Computed values

GGA-PBE run on orthorhombic SnPbGe2 [Pmm2] finished: lattice parameter along the a axis = 4.340 Å, length of lattice vector b = 4.493 Å, cell length c = 6.465 Å, ρ_calc = 6.205 g cm⁻³, ⟨dNN⟩ = 2.658 Å, smallest first-neighbour distance of tin = 2.710 Å
GGA-PBE run on monoclinic RuNiCu2 [Cm] finished: lattice parameter along the a axis = 9.435 Å, length of lattice vector b = 2.536 Å, cell length c = 4.582 Å, ρ_calc = 9.693 g cm⁻³, ⟨dNN⟩ = 2.530 Å, lattice angle β of the conventional cell = 116.3 deg
LDA run on trigonal Ru3PtRh2 [P3m1], -3% biaxial strain in the (0001) plane finished: lattice parameter along the a axis = 2.608 Å, cell length c = 13.21 Å, ρ_calc = 15.02 g cm⁻³, ⟨dNN⟩ = 2.594 Å, smallest first-neighbour distance of ruthenium = 2.566 Å, maximum distance from Ru to its first-shell neighbors = 2.749 Å
GGA-PBEsol run on NiAl2 [I4/mmm], -0.5% biaxial strain in the (001) plane finished: lattice parameter along the a axis = 3.127 Å, cell length c = 8.036 Å, ρ_calc = 4.762 g cm⁻³, ⟨dNN⟩ = 2.530 Å, smallest first-neighbour distance of aluminum = 2.522 Å, maximum distance from Al to its first-shell neighbors = 2.757 Å
GGA-PBE run on triclinic YInGeSiO7 [P1] finished: lattice parameter along the a axis = 4.865 Å, length of lattice vector b = 5.620 Å, cell length c = 5.688 Å, ρ_calc = 4.705 g cm⁻³, ⟨dNN⟩ = 1.788 Å, smallest first-neighbour distance of germanium = 1.754 Å
r²SCAN run on orthorhombic TiVSi2 [Pmmm] finished: lattice parameter along the a axis = 3.443 Å, length of lattice vector b = 3.758 Å, cell length c = 4.192 Å, ρ_calc = 4.745 g cm⁻³, ⟨dNN⟩ = 2.548 Å, smallest first-neighbour distance of vanadium = 2.548 Å
GGA-PBEsol run on hexagonal Sn3Sb4 [P63/m], at 1.5 GPa (remark: doubtful: the cell's symmetry or starting geometry may have kept it from a lower structure) finished: lattice parameter along the a axis = 10.29 Å, cell length c = 4.171 Å, ρ_calc = 7.317 g cm⁻³, ⟨dNN⟩ = 3.092 Å, smallest first-neighbour distance of tin = 3.107 Å, maximum distance from Sn to its first-shell neighbors = 3.190 Å
GGA-PBE run on monoclinic Ga6PAs2Sb3 [Pm], -1.5% uniaxial strain along [001] finished: lattice parameter along the a axis = 5.957 Å, length of lattice vector b = 4.206 Å, cell length c = 12.45 Å, ρ_calc = 5.133 g cm⁻³, ⟨dNN⟩ = 2.503 Å, smallest first-neighbour distance of arsenic = 2.462 Å
GGA-PBEsol run on fcc elemental silver finished: lattice parameter along the a axis = 4.055 Å, ρ_calc = 10.75 g cm⁻³, ⟨dNN⟩ = 2.867 Å [experiment: a = 4.071 Å (diffraction), density = 10.5 g/cm³ (pure)]
PBE+U run on orthorhombic Na2FeGe2O6 [Fdd2] finished: lattice parameter along the a axis = 7.587 Å, length of lattice vector b = 22.02 Å, cell length c = 7.750 Å
GGA-PBE run on orthorhombic Nd10CrGe2Si3 [Fmm2] finished: lattice parameter along the a axis = 10.94 Å, length of lattice vector b = 14.15 Å, cell length c = 11.18 Å
GGA-PBEsol run on Hf2TiN3 [C2/m] finished: lattice parameter along the a axis = 13.62 Å, length of lattice vector b = 3.124 Å, cell length c = 6.233 Å, ρ_calc = 11.51 g cm⁻³, ⟨dNN⟩ = 2.168 Å, lattice angle β of the conventional cell = 103.4 deg